Computed values

* HfCl₄ (hafnium(IV) chloride) (P2/c): r2SCAN+D3(BJ) Hf–neighbour distance averaged over the 6 closest atoms 2.468 Å
* Cd3ZnS2Se2 (Pm): PET-OMAD-S+D3(BJ) (machine-learned potential) formation enthalpy -0.59 eV/atom
* AsCoPdSb (Pmm2): PET-OMat-S (machine-learned potential) formation enthalpy -0.23 eV/atom
* InGaAl₂N₄ (indium gallium aluminum nitride) (P3m1), 3/3 superlattice: RPBE calculated band gap 0.71 eV
* GaSSbSe₂, atomically thin sheet, two monolayers in the same orientation, selenium above selenium: DFT-LDA bilayer binding energy 0.238 J m⁻²
* GeC (germanium carbide), atomically thin sheet, parallel-stacked bilayer with C in the hollow position: HSE (remark: doubtful) ionization energy 5.39 eV
* CoI2, sheet, two layers, turned 180°, I over I: rev-vdW-DF2 workfunction 4.79 eV
* Cu-Ni-Mn-In compound CuNiMnIn (P4/mmm), 2/2 superlattice: GGA-PBEsol cell volume per atom 13.7 A^3/atom
* Mg₂Cu₂SnSb (magnesium copper tin antimonide) (Pmn2₁), 2/2 superlattice: PET-OMat-S (machine-learned potential) bulk modulus B 68 GPa
* W (wolfram): DFT-LDA calculated band gap 0.00 eV [observed: band gap = 0 eV (a metal, no gap)]
* Pb (Fm-3m): PET-OMat-S (machine-learned potential) cell volume per atom 32.5 A^3/atom [observed: volume = 30.33 Å³/atom (diffraction)]
* Nb-Mo-W compound Nb₂Mo₃W₃ (R3̄m), 2/2 superlattice: DFT-LDA formation enthalpy -0.07 eV/atom
* MoTe₂ (molybdenum(IV) telluride), atomically thin sheet, 2L, θ = 180°, Te-over-hollow registry: rev-vdW-DF2 calculated minimum direct energy gap 1.070 eV
* CeCu₂GeSi (I4mm): GGA-PBEsol DOS near E_F (about ±0.4 eV) 1.067 states/eV per atom, spin polarisation near the Fermi level 41.91 %, largest local spin magnetic moment μ_spin 0.382 μB
* InGaSe₂ (indium gallium selenide), atomically thin sheet, 180°-twisted bilayer, Se-on-Se stacking: PBE+D3(BJ) calculated minimum direct energy gap 1.280 eV
* Cd₄SSe₂Te (P3m1), 2/2 superlattice: GGA-PBEsol formation enthalpy -0.51 eV/atom
* CoPtCu2 (P4mm): EAM (force field) elastic tensor component C44 83.81 GPa, Γ-point frequency of the computational cell's topmost phonon branch 275.4 cm^-1, ν_VRH 0.348, aggregate compressional wave velocity V_P 4.083 km s⁻¹, polycrystalline shear wave velocity 1.974 km s⁻¹, Θ_D (elastic) 287.4 K
* In₄AlGaN₆ (indium aluminum gallium nitride) (Pc), 2/2 superlattice: GGA-PBE calculated band gap 0.18 eV
* CNNbTa (Pmm2), 1/1 superlattice: GGA-PBE D_calc 11.07 g/cm3, nearest-neighbor distance averaged over all atoms 2.248 Å, unit cell dimension a 2.873 Å, lattice parameter b 3.013 Å, unit cell dimension c 5.193 Å, Nb–neighbour distance averaged over the 6 closest atoms 2.255 Å
* AsGa₂P (P2/m), 1/1 superlattice: PET-OMAD-S (machine-learned potential) cell volume per atom 21.5 A^3/atom
* WMoS4 (P-6m2): GW (G0W0@PBE) calculated band gap 1.30 eV [observed: WMoS4 (alloy, P63/mmc): band gap = 1.4 eV (photoluminescence at ambient conditions)]
* MnP-type palladium monogermanide: GGA-PBE DOS near E_F (about ±0.4 eV) 0.279 states/eV per atom
* BaTaO3 (Pm-3m): GGA-PBEsol D_calc 8.969 g/cm3, nearest-neighbor distance averaged over all atoms 2.208 Å, unit cell dimension a 4.078 Å, Ta–neighbour distance averaged over the 6 closest atoms 2.039 Å
* Y2Te2Se, sheet, two layers, turned 180°, Te over Y: PBE+D3(BJ) (remark: doubtful) electron affinity 4.99 eV